Crystal, Space group, experimental value, Method, Result
KPt2S3, R-3m, KPt2S3 (phase not stated): density = 6.44 g/cm³ (288 K), HSEsol, theoretical smallest valence-to-conduction band separation at the same k-point 2.16 eV; crystal density 6.41 g cm⁻³; energy above the convex hull of competing phases -49 meV per atom
BaB2O4, P2_1/c, -, r²SCAN+rVV10, theoretical smallest valence-to-conduction band separation at the same k-point 6.09 eV
NaVF4, I41md, -, r²SCAN+rVV10, theoretical smallest valence-to-conduction band separation at the same k-point 0.98 eV
Lu3O3ICl2, C2/m, -, HSE, theoretical smallest valence-to-conduction band separation at the same k-point 5.47 eV
Li6AlP3, Cm, -, LAK, theoretical smallest valence-to-conduction band separation at the same k-point 1.96 eV
N3S4Br, P21/m, -, HSE, theoretical smallest valence-to-conduction band separation at the same k-point 2.05 eV
CrVF4, C2/m, -, r²SCAN+U, theoretical smallest valence-to-conduction band separation at the same k-point 2.12 eV
AgBaYS3, Cmcm, -, GGA-PBE, theoretical smallest valence-to-conduction band separation at the same k-point 1.93 eV
In2ZrI6, P2_1/c, -, HSE, theoretical smallest valence-to-conduction band separation at the same k-point 1.90 eV
Hg3Cl2, I4/mmm, -, HSE, theoretical smallest valence-to-conduction band separation at the same k-point 2.44 eV
antifluorite Na2Te, -, -, HSE, theoretical smallest valence-to-conduction band separation at the same k-point 2.94 eV
MgZnS2, Pna21, -, HSE, theoretical smallest valence-to-conduction band separation at the same k-point 4.08 eV
Li4SiO3(O2), P2_1/m, -, HSE, theoretical smallest valence-to-conduction band separation at the same k-point 6.18 eV
Pb5O4S, P2_1/m, -, HSE, theoretical smallest valence-to-conduction band separation at the same k-point 2.61 eV
AgAsSe2, R3m, "AgAsSe2 (rocksalt (B1), Fm-3m): band gap = 0.9 eV", HSE, theoretical smallest valence-to-conduction band separation at the same k-point 1.23 eV
CaZn2Sb2, P-3m1, "band gap = 0.26 eV (polycrystal, thermal gap from the Seebeck maximum)", r²SCAN, theoretical smallest valence-to-conduction band separation at the same k-point 0.13 eV
Cs2Mn2CrSe4, Ibam, -, HSE, theoretical smallest valence-to-conduction band separation at the same k-point 2.04 eV; crystal density 4.43 g cm⁻³
LaCrO3, Pnma, "optical gap = 3.4 eV (orthorhombic, optical measurement)", HSE, theoretical smallest valence-to-conduction band separation at the same k-point 4.44 eV
Ba2Mn2SnAs4, P-4m2, -, HSE, theoretical smallest valence-to-conduction band separation at the same k-point 0.84 eV
Tl2SnF6, P-3m1, -, HSE, theoretical smallest valence-to-conduction band separation at the same k-point 5.55 eV
Rb2CuInCl6, Fmm2, -, HSE, theoretical smallest valence-to-conduction band separation at the same k-point 2.79 eV
Ag2BaSiSe4, I222, "Ag2BaSiSe4 (tetragonal, I-42m): density = 5.631 g/cm³ (calculated from X-ray cell)", HSE, theoretical smallest valence-to-conduction band separation at the same k-point 1.86 eV; crystal density 5.45 g cm⁻³; energy above the convex hull of competing phases -36 meV per atom
Cs2PbI4, I4/mmm, -, HSE, theoretical smallest valence-to-conduction band separation at the same k-point 2.30 eV; theoretical energy gap including spin-orbit interaction 1.39 eV
Cs2O2, Immm, -, r²SCAN+rVV10, theoretical smallest valence-to-conduction band separation at the same k-point 2.16 eV